formula, space group, functional, result, observed
tetragonal Co2 P2 Y1, "I4/mmm, tetragonal", r2SCAN, volume per atom 13.8 Å³ per atom, -
LiGaWTeO8, P2, DD-r²SCANH with spin-orbit coupling, "DD-r²SCANH direct–fundamental gap difference E_g,dir − E_g 0.00 eV", -
rhombohedral Al6 Be2 Cs1 O18 Sc1 V2, "R-3m, rhombohedral", r2SCAN, ΔE_f -3.03 eV atom⁻¹, -
tetragonal Mn1 Te1, "P4/nmm, tetragonal", r²SCAN+rVV10, ΔE_f -0.57 eV atom⁻¹, "Mn1 Te1 (P63/mmc): formation enthalpy -108.7 kJ/mol (powder, 298 K, EMF with liquid electrolyte)"